First-principles data

compound, symmetry, system, method, remark, volume per atom [Å3/atom], expt.
trigonal TeSbI, P3m1, -, LDA, -, 34, TeSbI (C2/m): volume = 34.63 Å³/atom (diffraction)
cubic Ru3Pt, Pm-3m, -, PET-OMAD-S (machine-learned potential), -, 14, -
tetragonal Pd2CuIn, P4/mmm, -, PBEsol, -, 15, -
Sr3HfTi2Pt6, Cmmm, -, PET-OMat-S (machine-learned potential), -, 21, -
trigonal PtZr2S3Se3, P3m1, -, r2SCAN+rVV10, -, 23, -
cubic AlSb, -, biaxially strained by +0.8% in the (110) plane, PET-OMat-S (machine-learned potential), -, 31, unstrained AlSb (F-43m): volume = 28.86 Å³/atom (diffraction)
fcc Au, -, uniaxially strained by +1.5% along [001], PBEsol, "doubtful: the k-mesh, or the interpolation on it, may be too coarse", 17, "unstrained Au (Fm-3m): volume = 16.88 Å³/atom (293 K, diffraction)"
cubic Zr2WAu, Fm-3m, -, HSE12s, -, 19, -
fct FePt, -, -, MEAM (force field), -, 13, volume = 13.80 Å³/atom (diffraction)
cubic Pd2Si, Fm-3m, -, MACE-MPA-0 (machine-learned potential), -, 16, Pd2Si (P-62m): volume = 13.94 Å³/atom (diffraction)
rhombohedral Ba2CuAl, R3m, -, r2SCAN+SOC, -, 40, -
Sc3O, P63/mcm, -, SevenNet-0 (machine-learned potential), -, 18, -
orthorhombic Zr3C, Immm, -, HSEsol, -, 19, -
antiperovskite Ca3AuN, -, uniaxially strained by +1.2% along [001], PBEsol, -, 22, unstrained Ca3AuN (Pm-3m): volume = 22.42 Å³/atom (diffraction)
tetragonal PbMg4SeTe4, I4/mmm, -, HSE06, -, 27, -
orthorhombic S, Cmme, -, LDA, -, 22, "S (Fddd): volume = 25.76 Å³/atom (298 K, diffraction)"
Hg7S2Se3Te2, R3m, -, r2SCAN, -, 30, -
orthorhombic MoP2, Cmc2_1, -, HSE06, -, 14, -
tetragonal Sc5Te, P4/mmm, -, PET-OMat-S (machine-learned potential), -, 24, -
Sr2Cu3O5, Cmmm, -, r2SCAN, -, 13, -
cubic Na2TeBr6, Fm-3m, -, PBEsol+D3(BJ), -, 29, -
ilmenite LiNbO3, -, biaxially strained by +1% in the (11-20) plane, r2SCAN, -, 11, unstrained LiNbO3 (R-3): volume = 11.26 Å³/atom (diffraction)
NaN3, R-3m, -, vdW-DF2, -, 15, -
tetragonal Y2PdAg, P4/mmm, -, r2SCAN, -, 23, -